Calculated properties

Q: What does r²SCAN give for GdPdGe (P-62m)?
A: The transverse wave speed cT in a polycrystalline solid is 2.258 km s⁻¹ and the Debye temperature ΘD from the average sound velocity is 278.0 K.

Task: estimate the r²SCAN result for Ni3Zn (I4/mmm).
Answer: transverse wave speed cT in a polycrystalline solid 2.965 km s⁻¹ and Debye temperature ΘD from the average sound velocity 443.9 K

Q: What does MACE-MPA-0 (machine-learned potential) give for FeRuGa (P1)?
A: The transverse wave speed cT in a polycrystalline solid is 2.337 km s⁻¹ and the Debye temperature ΘD from the average sound velocity is 329.8 K.

Q: What does PBEsol give for PtPd (Pmmn)?
A: The transverse wave speed cT in a polycrystalline solid is 1.948 km s⁻¹ and the Debye temperature ΘD from the average sound velocity is 267.1 K.

Q: What does PBEsol give for SrGa2PtO6 (R-3)?
A: The transverse wave speed cT in a polycrystalline solid is 2.913 km s⁻¹ and the Debye temperature ΘD from the average sound velocity is 405.8 K.

Task: estimate the MACE-MPA-0 (machine-learned potential) result for Hf4CN2 (P1) (P1 order with 75% unlike pairs).
Answer: transverse wave speed cT in a polycrystalline solid 3.036 km s⁻¹ and Debye temperature ΘD from the average sound velocity 421.9 K

Task: estimate the r²SCAN result for Hf3W (Immm) (constrained to the Ta3W lattice).
Answer: transverse wave speed cT in a polycrystalline solid 2.093 km s⁻¹ and Debye temperature ΘD from the average sound velocity 269.8 K

Task: estimate the SevenNet-l3i5 (machine-learned potential) result for Pd2AuTe6 (P-31c).
Answer: transverse wave speed cT in a polycrystalline solid 1.405 km s⁻¹ and Debye temperature ΘD from the average sound velocity 158.9 K

Q: What does PET-OMat-S+D3(BJ) (machine-learned potential) give for AgZnCdTlS4 (Ama2)?
A: The transverse wave speed cT in a polycrystalline solid is 1.739 km s⁻¹ and the Debye temperature ΘD from the average sound velocity is 203.4 K.

Q: What does r²SCAN give for MgCdHg2Te4 (Pmm2)?
A: The transverse wave speed cT in a polycrystalline solid is 1.490 km s⁻¹ and the Debye temperature ΘD from the average sound velocity is 152.4 K.

Task: estimate the PBEsol result for AlFeNi2C (P4/mmm).
Answer: transverse wave speed cT in a polycrystalline solid 3.756 km s⁻¹ and Debye temperature ΘD from the average sound velocity 575.3 K

Q: What does PBEsol give for RbAlP (C2/m)?
A: The transverse wave speed cT in a polycrystalline solid is 2.559 km s⁻¹ and the Debye temperature ΘD from the average sound velocity is 287.7 K.

Task: estimate the PBEsol result for UIr2Si2 (I4/mmm).
Answer: transverse wave speed cT in a polycrystalline solid 2.866 km s⁻¹ and Debye temperature ΘD from the average sound velocity 377.2 K

Task: estimate the PBEsol result for Ca2Rh (I4/mmm).
Answer: transverse wave speed cT in a polycrystalline solid 2.063 km s⁻¹ and Debye temperature ΘD from the average sound velocity 231.3 K

Task: estimate the r²SCAN result for Si3CSe8 (C2).
Answer: transverse wave speed cT in a polycrystalline solid 1.628 km s⁻¹ and Debye temperature ΘD from the average sound velocity 175.3 K

Q: What does r²SCAN give for YSc2AlN4 (Cm)?
A: The transverse wave speed cT in a polycrystalline solid is 5.119 km s⁻¹ and the Debye temperature ΘD from the average sound velocity is 744.8 K.

Task: estimate the PBEsol result for C3Si3N8 (P-6).
Answer: transverse wave speed cT in a polycrystalline solid 6.944 km s⁻¹ and Debye temperature ΘD from the average sound velocity 1140 K

Q: What does r²SCAN give for Mn2Ni3Ge (P63/mmc)?
A: The transverse wave speed cT in a polycrystalline solid is 3.106 km s⁻¹ and the Debye temperature ΘD from the average sound velocity is 444.3 K.

Q: What does PBEsol give for K2UO4 (Cmmm)?
A: The transverse wave speed cT in a polycrystalline solid is 2.331 km s⁻¹ and the Debye temperature ΘD from the average sound velocity is 279.4 K.

Task: estimate the r²SCAN result for ZrRuCoMg (F-43m).
Answer: transverse wave speed cT in a polycrystalline solid 3.036 km s⁻¹ and Debye temperature ΘD from the average sound velocity 407.0 K

Q: What does PBEsol give for Mg6TeSe5 (C2/m)?
A: The transverse wave speed cT in a polycrystalline solid is 3.074 km s⁻¹ and the Debye temperature ΘD from the average sound velocity is 366.4 K.

Task: estimate the PET-OMAD-S (machine-learned potential) result for MgAg2GeTe4 (Ama2).
Answer: transverse wave speed cT in a polycrystalline solid 1.595 km s⁻¹ and Debye temperature ΘD from the average sound velocity 169.6 K

Q: What does PBEsol give for NbB2 (P63/mmc) (constrained to the WB2 lattice) (remark: doubtful)?
A: The transverse wave speed cT in a polycrystalline solid is 6.077 km s⁻¹ and the Debye temperature ΘD from the average sound velocity is 959.9 K.
When unstrained NbB2 (P6/mmm) is measured, the Debye temperature is 606 K (calorimetric, low-temperature heat capacity).

Q: What does r²SCAN give for CaAgAs (I41md)?
A: The transverse wave speed cT in a polycrystalline solid is 1.665 km s⁻¹ and the Debye temperature ΘD from the average sound velocity is 195.8 K.
As measured, CaAgAs (P-62m) has a Debye temperature of 278 K (single crystal, calorimetric, low-temperature Cp/T fit with T^3 and T^5 terms).

Q: What does PET-OMat-S (machine-learned potential) give for Ni2GaS3 (Cm) (ordered, space group Cm)?
A: The transverse wave speed cT in a polycrystalline solid is 2.812 km s⁻¹ and the Debye temperature ΘD from the average sound velocity is 366.0 K.

Q: What does PBEsol give for Sc2Co3In (P63/mmc)?
A: The transverse wave speed cT in a polycrystalline solid is 2.254 km s⁻¹ and the Debye temperature ΘD from the average sound velocity is 306.8 K.

Task: estimate the r²SCAN result for CsCaClBr2 (Cmcm).
Answer: transverse wave speed cT in a polycrystalline solid 1.716 km s⁻¹ and Debye temperature ΘD from the average sound velocity 174.6 K

Q: What does MACE-MPA-0 (machine-learned potential) give for HfNbCS (P3m1)?
A: The transverse wave speed cT in a polycrystalline solid is 3.437 km s⁻¹ and the Debye temperature ΘD from the average sound velocity is 468.1 K.

Q: What does PET-MAD-S 1.6 (machine-learned potential) give for Mg2CuGaSe4 (Ama2)?
A: The transverse wave speed cT in a polycrystalline solid is 2.251 km s⁻¹ and the Debye temperature ΘD from the average sound velocity is 259.8 K.

Q: What does r²SCAN give for CsAsH (C2/m)?
A: The transverse wave speed cT in a polycrystalline solid is 1.262 km s⁻¹ and the Debye temperature ΘD from the average sound velocity is 134.9 K.

Task: estimate the PBEsol result for TiSiO4 (Pmmm).
Answer: transverse wave speed cT in a polycrystalline solid 5.730 km s⁻¹ and Debye temperature ΘD from the average sound velocity 906.2 K

Q: What does BEEF-vdW give for NaHSe (P4/nmm) (remark: doubtful: it relaxed to a cell whose proportions differ from the given one's by over 8%)?
A: The transverse wave speed cT in a polycrystalline solid is 1.485 km s⁻¹ and the Debye temperature ΘD from the average sound velocity is 166.7 K.